Computed values

| Compound | Symmetry | Method | Atomic volume [Å3/atom] | experimental value |
|---|---|---|---|---|
| indium gallium selenide (InGaSe2) | Cm, no. 8 | PBE+D3(BJ) | 26.9 | - |
| Bi4Se5S | Pm, no. 6 | PET-OMat-S+D3(BJ) (machine-learned potential) | 27.9 | - |
| Na2LiAlF6 | Fm-3m | GGA-PBE | 11.1 | Na2LiAlF6 (P21/c): volume 10.65 Å³/atom (diffraction) |
| ScInCd2Al2O8 | Pm, no. 6 | GGA-PBE | 12.4 | - |
| TeSe | C2, no. 5 | PET-MAD-S 1.6+D3(BJ) (machine-learned potential) | 30.6 | - |
| InGa2Al3AsP5 | Cm, no. 8 | GGA-PBEsol | 21.5 | - |
| Al2PAs | P3m1, no. 156 | MACE-MPA-0 (machine-learned potential) | 22.1 | - |
| lithium copper oxide (LiCuO) | I4/mmm, no. 139 | PET-OMAD-S (machine-learned potential) | 11.1 | volume 11.50 Å³/atom (diffraction) |
| indium lead telluride (InPbTe2) | R-3m, no. 166 | GGA-PBE | 33.2 | - |
| Pb5S3Se2 | R-3m, no. 166 | GGA-PBEsol | 26.7 | - |
| 2H graphite (carbon) | - | DFT-LDA | 8.5 | volume 8.82 Å³/atom (diffraction) |
| elemental sodium | P63/mmc, no. 194 | DFT-LDA | 33.4 | volume 37.81 Å³/atom (5 K, diffraction) |
| intermetallic Fe2Pt3Ni | P2/m, no. 10 | EAM (force field) | 12.8 | - |
| AgCuS | Cmcm | PET-OMat-S (machine-learned potential) | 18.9 | volume 18.00 Å³/atom (diffraction) |
| hafnium palladium silicide (HfPdSi) | Pnma, no. 62 | SevenNet-0 (machine-learned potential) | 16.3 | volume 16.05 Å³/atom (diffraction) |
| lead hafnium tin oxide (Pb2HfSnO6) | Pmm2, no. 25 | SevenNet-l3i5 (machine-learned potential) | 14.4 | - |